Benchmark for RbCd(CO3)F (P-6c2)

### Volume
| source | value | notes |
|---|---|---|
| r2SCAN | 15.29 Å³/atom | calculated |
| measured | 15.23 Å³/atom | 293 K, diffraction |

### Lattice constant a
| source | value | notes |
|---|---|---|
| r2SCAN | 5.221 Å | calculated |
| measured | 5.211 Å | - |

### Band gap
| source | value | notes |
|---|---|---|
| DD-r2SCANH with spin-orbit coupling | 7.46 eV | calculated |
| HSE06 | 5.00 eV | calculated |
| r2SCAN | 3.77 eV | calculated |
| measured | 5.05 eV | powder, 295 K, UV-vis diffuse reflectance |
| measured | 5.35 eV | optical absorption edge |

### Lattice constant c
| source | value | notes |
|---|---|---|
| r2SCAN | 9.116 Å | calculated |
| measured | 9.065 Å | - |